Calculated properties

Calculations on orthorhombic ZrMo₂O₈ (Pmn2₁) (-0.8% biaxial strain in the (001) plane) with r2SCAN yield a unit-cell parameter a of 5.861 Å, a b lattice parameter of 7.282 Å, a unit-cell edge length c of 9.249 Å, a ρ of 3.459 g/cm^3, a mean nearest-neighbour distance of 1.782 Å and a distance from oxygen to the closest atom in its first coordination shell of 1.692 Å. Measurements on ZrMo2O8 (Pmn21) find a = 5.879, b = 7.329, c = 9.13 Å (295 K, powder X-ray diffraction, on the paper's own axes). Measurements on unstrained ZrMo2O8 (monoclinic, C2/c) find a density of 4.771 g/cm³ (powder, X-ray density, X-ray diffraction). Calculations on orthorhombic ordered In₀.₇₅Al₀.₂₅As₀.₅Sb₀.₅ (Pmm2) (+3% uniaxial strain along [010]) with GAM yield an atomic volume of 33.2 Å³ per atom. Calculations on hexagonal ZrNbAlC (P6̄m2) with LDA yield an atomic volume of 15.1 Å³ per atom. Calculations on Ca2LuS3 (P-3m1) with PET-OMat-S (machine-learned potential) yield a compression modulus of 66 GPa.